First-principles data

Ba3SiS5 (Pnma) / r²SCAN+rVV10 / magnetic moment per atom: 0.0 μB per atom
Rb₂Sn₂NH₃ (P2₁/c, No. 14) / r²SCAN+rVV10 / volume per atom: 24 Å3/atom
zinc-blende BeS (F-43m), Tl on Be's site / r²SCAN, against HSE06's band edges / donor ionization energy: 1.04 eV / acceptor level position above E_v: 3.71 eV / min(E_T − E_V, E_C − E_T) for the deepest defect level: 1.04 eV
CoCrP (Pnma, No. 62), (210) face / r2SCAN meta-GGA / r2SCAN-calculated adsorption energy E_ads for COOH: -1.68 eV / r2SCAN-calculated adsorption energy E_ads for HCOO: -2.22 eV / ΔE_ad(COOH) − ΔE_ad(HCOO) from DFT with r²SCAN: 0.538 eV
SrNi2Ge (P63/mmc) / r2SCAN meta-GGA / ρ_calc: 6.06 g/cm^3 / energy above the lowest-energy combination of other phases: 1 meV/atom / atomization energy per atom: 4.16 eV per atom / DOS at the Fermi level: 0.55 per eV per atom
Sn₇CrHg₈Ag₁₆Se₃₂ (Cm, No. 8) / r²SCAN+rVV10 (remark: the magnetic order is undecided) / largest atomic magnetic moment: 2.30 μ_B / magnetization: 0.00 T / FM stabilisation energy against the most favourable competing order: -1 meV per magnetic atom
Zn3CoFe8O16 (P-4m2) / r²SCAN+U / largest atomic magnetic moment: 4.01 μ_B / magnetization: 0.00 T / FM stabilisation energy against the most favourable competing order: -35 meV per magnetic atom
PbSi₂₉N₄₀ (Pm, No. 6) / r2SCAN meta-GGA / shear elastic modulus: 123 GPa / Young's modulus (Y): 316 GPa
Bi₄In₄Ba₃ (C2/m, No. 12), neutral V_In center, In-rich conditions / r²SCAN+rVV10 / defect formation enthalpy ΔH_f: 1.8 eV
TlPdDy (P6̄2m, No. 189) / r2SCAN meta-GGA / volume per atom: 22 Å3/atom [experiment: volume 21.39 Å³/atom (diffraction)]
Ag2HgSiTe2Se2 (C2), (100) surface / r2SCAN meta-GGA (remark: on (100), next to Ag and Se) / dissociative adsorption barrier of gas-phase H₂ (r2SCAN): 1.637 eV / r2SCAN energy of H₂ fragments coadsorbed on neighboring sites: 1.52 eV / E_TS(H₂ dissociation, r²SCAN): 1.64 eV
InBiBa₂O₆ (Fm3̄m, No. 225) / r2SCAN meta-GGA / incompressibility: 132 GPa
RhSb₃ (rhodium triantimonide) (Im3̄, No. 204) / r²SCAN+rVV10 / shear elastic modulus: 61 GPa / Young's modulus (Y): 152 GPa
rhombohedral double perovskite BiBa₂SbO₆, (101̄4) face / r²SCAN+rVV10 / surface formation energy: 0.9 J/m²
Sc₆SiS₅ (C2/m, No. 12), (101̄) face / r2SCAN meta-GGA / adsorption energy of the undissociated NH₃ molecule with the r²SCAN meta-GGA: -0.92 eV
Ti3Cu2 (I4/mmm) / r²SCAN+rVV10 / ρ_calc: 6.16 g/cm^3 / energy above the lowest-energy combination of other phases: 55 meV/atom / atomization energy per atom: 4.67 eV per atom / DOS at the Fermi level: 1.10 per eV per atom
CuPt-ordered Ga2AsP (R3m) / r²SCAN+rVV10 / volume per atom: 21 Å3/atom
HgTlSe (C2/m, No. 12), (111̄) face / r2SCAN meta-GGA / surface formation energy: 0.2 J/m²
Sn₂La₄O (I4/mmm, No. 139) / r2SCAN meta-GGA / formation energy per atom: -1.5 eV per atom
Ta₁₂ScGd₃O₃₆ (Cm, No. 8) / r2SCAN meta-GGA / calculated E_g: 3.9 eV
FeYBaO₄ (Pnma, No. 62) / r²SCAN+U / magnetic moment per atom: 0.0 μB per atom
AlZr (Fm3̄m, No. 225) / r2SCAN meta-GGA / ρ_calc: 4.55 g/cm^3 / atomization energy per atom: 4.61 eV per atom / DOS at the Fermi level: 0.806 per eV per atom [experiment: AlZr (Cmcm): density 5.02 g/cm³ (X-ray density, Guinier X-ray diffraction)]
HfNiSb (Pnma) / r2SCAN meta-GGA / ρ_calc: 11.43 g/cm^3 / energy above the lowest-energy combination of other phases: 114 meV/atom / atomization energy per atom: 5.07 eV per atom / DOS at the Fermi level: 0.48 per eV per atom
Al₂Sr₃As₄ (C2/c, No. 15) / DD-r²SCANH with spin-orbit coupling / calculated E_g: 2.1 eV
CdBe4Te5 (I-4), (210) surface / r2SCAN meta-GGA / ionisation energy: 5.6 eV
PtBa₂ (R3̄m, No. 166) / r²SCAN+rVV10 / volume per atom: 44 Å3/atom
BiGa₇B₈F₃₂ (I4̄2m, No. 121) / r2SCAN meta-GGA (remark: the magnetic order is undecided) / magnetic moment per atom: 0.0 μB per atom
cubic cadmium(II) telluride / r²SCAN+rVV10 / volume per atom: 35 Å3/atom [experiment: volume 34.01 Å³/atom (diffraction)]
HfSmF₇ (P2₁, No. 4) / HSE06 hybrid DFT (remark: 4f levels left out) / calculated direct gap E_g^dir: 9.19 eV
WMn₃O₆ (R3̄, No. 148) / r²SCAN+U (on a learned potential's structures, which DFT didn't relax again where its forces were small, with any size correction from that potential's own relaxations) (remark: here with no correction for the supercell's size) / V_O hopping barrier E_mig for the easiest percolating pathway: 1.25 eV
BaCrF4 (I4/mcm) / DFT (PBEsol) / formation energy per atom: -3.0 eV per atom
NbSe₄ (P4/mcc, No. 124), (210) face / r2SCAN meta-GGA / work function Φ: 4.6 eV